- AlGaO<sub>3</sub> [Pm-3m, no. 221]: DFT (PBE) calculated density 4.845 g/cm3, mean distance to the closest neighbouring atom 1.989 angstrom, length of lattice vector a 3.674 angstrom, mean bond length between the Ga site and its 12 nearest neighbours 2.598 angstrom
- Mo<sub>2</sub>S<sub>8</sub>TiW [P3m1, no. 156]: PBE+D3(BJ) calculated density 5.373 g/cm3, mean distance to the closest neighbouring atom 2.404 angstrom, length of lattice vector a 3.182 angstrom, unit cell dimension c 23.96 angstrom, mean bond length between the Ti site and its 6 nearest neighbours 2.394 angstrom
- Mn<sub>2</sub>OS [R-3m, no. 166], spins alternating (10-11) planes: DFT (PBEsol) calculated density 5.128 g/cm3, mean distance to the closest neighbouring atom 2.282 angstrom
- As<sub>2</sub>BaMo<sub>2</sub> [I4/mmm, no. 139]: DFT (PBE) calculated density 7.094 g/cm3, mean distance to the closest neighbouring atom 2.757 angstrom, length of lattice vector a 3.927 angstrom, unit cell dimension c 14.54 angstrom, mean bond length between the Mo site and its 8 nearest neighbours 2.689 angstrom
- cubic barium fluoride, +0.8% uniaxial strain along [111]: DFT (PBE) calculated density 4.781 g/cm3, longest Ba bond length in the first coordination shell 2.717 angstrom, average Poisson strain -0.245 %; vs measured: unstrained BaF2 (Fm-3m): density = 4.89 g/cm³ (printed as specific gravity)
- FeNiO<sub>6</sub>Sr<sub>2</sub> [Fm-3m, no. 225]: DFT (PBEsol) calculated density 5.953 g/cm3, mean distance to the closest neighbouring atom 2.034 angstrom, length of lattice vector a 7.550 angstrom, mean bond length between the Ni site and its 6 nearest neighbours 1.904 angstrom
- CoSiV [F-43m, no. 216], +3% biaxial strain in the (001) plane: r2SCAN meta-GGA calculated density 5.661 g/cm3, mean distance to the closest neighbouring atom 2.361 angstrom, shortest bond length from Si to its first coordination sphere 2.361 angstrom, longest Si bond length in the first coordination shell 2.361 angstrom, out-of-plane strain normal to (001) -2.075 %
- W3GaC [Pm-3m]: DFT (PBEsol) calculated density 15.05 g/cm3, mean distance to the closest neighbouring atom 2.230 angstrom, length of lattice vector a 4.119 angstrom, mean bond length between the W site and its 2 nearest neighbours 2.059 angstrom
- Tl2Ga2SSe3 [P3m1]: PBE+D3(BJ) calculated density 6.408 g/cm3, mean distance to the closest neighbouring atom 2.569 angstrom, length of lattice vector a 3.902 angstrom, unit cell dimension c 16.06 angstrom, mean bond length between the Tl site and its 4 nearest neighbours 2.675 angstrom
- MgCr<sub>2</sub>S<sub>4</sub> (magnesium thiochromite) [Fd-3m, no. 227]: r2SCAN meta-GGA calculated density 3.239 g/cm3, mean distance to the closest neighbouring atom 2.422 angstrom, length of lattice vector a 10.17 angstrom, mean bond length between the Mg site and its 4 nearest neighbours 2.422 angstrom; vs measured: a = 10.143 Å (powder)
- Co2HfSi2 [I4/mmm]: DFT (PBE) calculated density 8.773 g/cm3, mean distance to the closest neighbouring atom 2.366 angstrom, length of lattice vector a 3.728 angstrom, unit cell dimension c 9.605 angstrom, mean bond length between the Hf site and its 16 nearest neighbours 2.960 angstrom
- BaNb<sub>2</sub>O<sub>6</sub>Sr [P4/mmm, no. 123]: DFT (PBE) calculated density 6.127 g/cm3, mean distance to the closest neighbouring atom 2.214 angstrom, length of lattice vector a 5.797 angstrom, unit cell dimension c 4.086 angstrom, mean bond length between the Nb site and its 6 nearest neighbours 2.048 angstrom
- BaPbTi2O6 [P4/mmm]: DFT (PBE) calculated density 6.951 g/cm3, mean distance to the closest neighbouring atom 2.157 angstrom, length of lattice vector a 4.004 angstrom, unit cell dimension c 7.992 angstrom, mean bond length between the Ba site and its 12 nearest neighbours 2.845 angstrom
- CrHfN<sub>2</sub> [P-6, no. 174]: r2SCAN meta-GGA (remark: not the ground state; doubtful) calculated density 10.12 g/cm3, mean distance to the closest neighbouring atom 2.012 angstrom, length of lattice vector a 5.097 angstrom, unit cell dimension c 5.656 angstrom, first-shell ⟨d⟩ at the Cr site 2.031 angstrom
- GeInSbSe<sub>4</sub> [R3m, no. 160]: PBE+D3(BJ) calculated density 6.141 g/cm3, mean distance to the closest neighbouring atom 2.679 angstrom, length of lattice vector a 3.843 angstrom, unit cell dimension c 39.65 angstrom, mean bond length between the In site and its 3 nearest neighbours 2.638 angstrom
- AuCu3-type Sn<sub>3</sub>Th [Pm-3m, no. 221], -1% biaxial strain in the (001) plane: r2SCAN meta-GGA calculated density 9.199 g/cm3, mean distance to the closest neighbouring atom 3.320 angstrom, shortest bond length from Th to its first coordination sphere 3.320 angstrom, longest Th bond length in the first coordination shell 3.363 angstrom, out-of-plane strain normal to (001) 1.535 %; vs measured: unstrained Sn3Th (L12, Pm-3m): density = 9.3 g/cm³ (298 K, X-ray powder diffraction)
- NiAs-type nickel(II) telluride: DFT (PBEsol) calculated density 8.748 g/cm3, mean distance to the closest neighbouring atom 2.611 angstrom, length of lattice vector a 3.971 angstrom, unit cell dimension c 5.179 angstrom, mean bond length between the Ni site and its 8 nearest neighbours 2.622 angstrom; vs measured: density = 8.08 g/cm³ (NiAs type, powder, pycnometry), a = 3.96, c = 5.38 Å (imgreite, synthetic)
- Cr<sub>2</sub>MoTi [Fm-3m, no. 225]: DFT (PBE) calculated density 7.504 g/cm3, mean distance to the closest neighbouring atom 2.611 angstrom, length of lattice vector a 6.031 angstrom, mean bond length between the Cr site and its 8 nearest neighbours 2.611 angstrom
- K2Sr2Si2O7 [P-3]: DFT (PBE) calculated density 3.021 g/cm3, mean distance to the closest neighbouring atom 1.911 angstrom, length of lattice vector a 5.778 angstrom, unit cell dimension c 8.014 angstrom, mean bond length between the Sr site and its 3 nearest neighbours 2.337 angstrom
- GePb<sub>4</sub>Sn [P3m1, no. 156]: r2SCAN meta-GGA calculated density 7.521 g/cm3, mean distance to the closest neighbouring atom 2.848 angstrom, length of lattice vector a 4.714 angstrom, unit cell dimension c 11.71 angstrom, mean bond length between the Pb site and its 4 nearest neighbours 2.921 angstrom
- Hf<sub>2</sub>N<sub>4</sub>Si [Fd-3m, no. 227]: r2SCAN meta-GGA calculated density 9.135 g/cm3, mean distance to the closest neighbouring atom 1.927 angstrom, length of lattice vector a 8.624 angstrom, mean bond length between the Hf site and its 6 nearest neighbours 2.180 angstrom
- Si<sub>4</sub>TiW [Cmme, no. 67]: r2SCAN meta-GGA calculated density 6.946 g/cm3, mean distance to the closest neighbouring atom 2.621 angstrom, length of lattice vector a 4.535 angstrom, lattice constant b 7.955 angstrom, unit cell dimension c 9.120 angstrom, mean bond length between the Ti site and its 10 nearest neighbours 2.638 angstrom
- As<sub>2</sub>Mg<sub>4</sub>S [P3m1, no. 156], P3m1 order with 25% unlike pairs: DFT (PBEsol) calculated density 2.503 g/cm3, mean distance to the closest neighbouring atom 2.501 angstrom, length of lattice vector a 4.413 angstrom, unit cell dimension c 21.95 angstrom
- C<sub>2</sub>GeSn<sub>3</sub> [Pm, no. 6]: DFT (PBE) calculated density 6.149 g/cm3, mean distance to the closest neighbouring atom 2.287 angstrom, length of lattice vector a 6.802 angstrom, lattice constant b 3.812 angstrom, unit cell dimension c 9.433 angstrom, β angle of the conventional unit cell 90.22 degrees